Simulation summary

| crystal | space group | case | theory | remark | result | measured |
|---|---|---|---|---|---|---|
| cadmium(II) fluoride | - | atomically thin sheet | HSEsol | - | electron affinity 4.6 eV | - |
| Fe1 Mn2 | P3̄m1 | - | rVV10 | doubtful | formation energy 0.1 eV per atom | - |
| Ge1 Si1 Sn1 | Pmm2 | +1.5% uniaxial strain along [001] | SCAN | - | density of states within about 0.4 eV of the Fermi level 0.088 states/eV per atom; energy relative to the unstrained cell 1.478 meV/atom; uniaxial stress, positive in tension 1.161 GPa | - |
| bismuth(III) telluride | R3̄m | +2.4% biaxial strain in the (0001) plane | GFN1-xTB (tight binding) | - | volume 31 Å³ per atom | unstrained Bi2Te3 (R-3m): volume 33.87 Å³/atom (diffraction) |
| ordered Al₀.₈Ga₀.₂P₀.₈Sb₀.₂ | Cm | -3% biaxial strain in the (001) plane | DFT (PBE) | - | lattice constant a 20.15 Å; lattice constant b 3.872 Å; lattice constant c 5.771 Å; density 3.240 g/cm³; mean distance to the nearest neighbour 2.384 Å; shortest distance from Al to its first shell of neighbours 2.350 Å | - |
| Ag1 Ni2 Sn1 | F4̄3m | - | MACE-MPA-0 (machine-learned potential) | without LO-TO splitting | highest zone-center phonon frequency 178 cm⁻¹ | - |
| Al6 As1 N5 | R32 | - | r²SCAN+rVV10 | - | mean electron effective mass 0.18 electron masses | - |
| ordered In₀.₂₅Ga₀.₇₅S | P3m1 | - | PBE+D3(BJ) | - | mean electron effective mass 0.18 electron masses | - |